## BAlAs2 in P-3m1
r2SCAN results
remark: without LO-TO splitting
highest Γ-point phonon frequency: 275 cm⁻¹

## Sr2HfPbO6 in Fm-3m
MACE-MPA-0 (machine-learned potential) results
remark: without LO-TO splitting
highest Γ-point phonon frequency: 775 cm⁻¹

## rhombohedral AlAsInP in R3m
PET-OMat-S (machine-learned potential) results
remark: without LO-TO splitting
highest Γ-point phonon frequency: 362 cm⁻¹

## monoclinic As₈Ge₃HfSiSn in Pm
PET-OMAD-S (machine-learned potential) results
remark: without LO-TO splitting
highest Γ-point phonon frequency: 410 cm⁻¹

## rhombohedral As₅B₆GaSb₂ in R3m
PET-MAD-S 1.6 (machine-learned potential) results
remark: without LO-TO splitting
highest Γ-point phonon frequency: 684 cm⁻¹

## rutile O₂Ti, biaxial ε∥ = -1%, (001) plane
r2SCAN results
remark: without LO-TO splitting
highest Γ-point phonon frequency: 831 cm⁻¹
measured: unstrained O2Ti (rutile, P42/mnm): highest zone-centre phonon = 24.78 THz, or 826.6 cm⁻¹ (B2g mode, Raman scattering)

## trigonal AlGaN₂ in P3m1, -2.25% [112̄0] uniaxial strain
LDA results
remark: without LO-TO splitting
highest Γ-point phonon frequency: 723 cm⁻¹

## cubic AgBr in Fm3̄m, in the unit cell of AgCl
LDA results
remark: without LO-TO splitting
highest Γ-point phonon frequency: 144 cm⁻¹
measured: unstrained AgBr (Fm-3m): highest zone-centre phonon = 85 cm⁻¹ (25 K, far-infrared reflection)